DFT results

Crystal & Symmetry & System & Functional & Remark & Calculated VBM–CBM gap [eV] & experiment \\
\hline
VTaSi & P4/nmm & on the lattice of HfTaSi & SCAN & - & 0.00 & - \\
orthorhombic LaCoNiAs2 & F222 & - & DFT (PBEsol) & - & 0.00 & - \\
triclinic BeInAlTeSe3 & P1 & at a pressure of 6 GPa & hybrid DFT (HSE06) & - & 2.35 & - \\
corundum-type Ga2O3 & - & -2.4% equibiaxial strain in (10-10) & DFT (r2SCAN) & - & 3.77 & unstrained Ga2O3 (α, corundum, R-3c): band gap 5.1 eV \\
tetragonal NbIrCo2 & P4/mmm & - & hybrid DFT (HSE06) & - & 0.00 & - \\
CsCl-type PdIn & - & +0.8% uniaxial deformation along [110] & hybrid DFT (HSE06) & - & 0.00 & unstrained PdIn (B2, Pm-3m): band gap 0 eV (a metal, no gap) \\
monoclinic InBiO4 & P2/c & +1.5% equibiaxial strain in (001) & hybrid DFT (HSE06) & - & 1.15 & - \\
wulfenite (PbMoO4) & I41/a & - & DFT (r2SCAN) & - & 2.99 & - \\
orthorhombic Ga3AlP3Sb & Amm2 & - & hybrid DFT (HSE06) & - & 1.06 & - \\
orthorhombic CaZn3S2Se2 & Amm2 & - & DFT (r2SCAN) & - & 1.67 & - \\
tetragonal La2AlCd & P4/mmm & - & HISS & - & 0.00 & - \\
orthorhombic Li2SiS3 & Cmc21 & - & hybrid DFT (HSE06) & - & 4.14 & - \\
orthorhombic HfO2 & Pmn21 & [100], [010] shear strain component = +1.12% & hybrid DFT (HSE06) & - & 5.47 & unstrained HfO2 (amorphous): band gap 5.7 eV (electron energy loss spectroscopy) \\
Nb2VMo & P4/mmm & - & DFT (PBEsol) & - & 0.00 & - \\
cubic Li4Ta3NbO12 & Im-3m & - & hybrid DFT (HSE06) & - & 3.56 & LiNb0.25Ta0.75O3 (alloy, R3c): band gap 4.18 eV (diffuse reflectance) \\
orthorhombic CsZnCuSe2 & Cmme & - & DFT (PBEsol) & - & 1.88 & - \\
hexagonal ZnTe & P6422 & - & evGW0@r2SCAN & - & 1.47 & ZnTe (F-43m): band gap 2.28 eV (298 K) \\
tetragonal MgLaZnIn2 & I-4m2 & - & HISS+SOC & - & 0.00 & - \\
tetragonal YScInN3 & I4mm & +0.8% equibiaxial strain in (001) & hybrid DFT (HSE06) & - & 1.75 & - \\
rhombohedral AlGeS2 & R-3m & - & SCAN & - & 0.00 & - \\
monoclinic GaScAl2N4 & Cm & - & hybrid DFT (HSE06) & - & 3.26 & - \\
tetragonal BaSrCaWO6 & I-4 & - & DFT (r2SCAN) & - & 3.46 & - \\
Ba2Sc2P2C & I4/mmm & - & hybrid DFT (HSE06) & - & 0.00 & - \\
tetragonal Ti2Ni2InBi & I-42d & - & hybrid DFT (HSE06) & - & 0.53 & - \\
Ir5Ni & P4/mmm & - & HSE12 & - & 0.00 & - \\
LaMn2Ga2 & I4/mmm & - & hybrid DFT (HSE06) & not the ground state & 0.00 & - \\
trigonal Cd4Sn2SeTe5 & P3m1 & lattice fixed to that of Pb4Sn2SeTe5 & hybrid DFT (HSE06) & - & 0.42 & - \\
monoclinic InGaPSb & Cm & - & hybrid DFT (HSE06) & - & 0.56 & - \\
orthorhombic TaNb2Mn & Immm & lattice fixed to that of HfNb2Mn & TM & - & 0.00 & - \\
hexagonal SrZn3Ag2 & P6/mmm & lattice fixed to that of SrAu3Ag2 & MS2 & - & 0.00 & - \\
monoclinic Ca2PbBr6 & C2/m & -1.2% equibiaxial strain in (001) & TASK & - & 5.06 & - \\
orthorhombic MgCdSSe & Pmm2 & - & hybrid DFT (HSE06) & - & 2.64 & - \\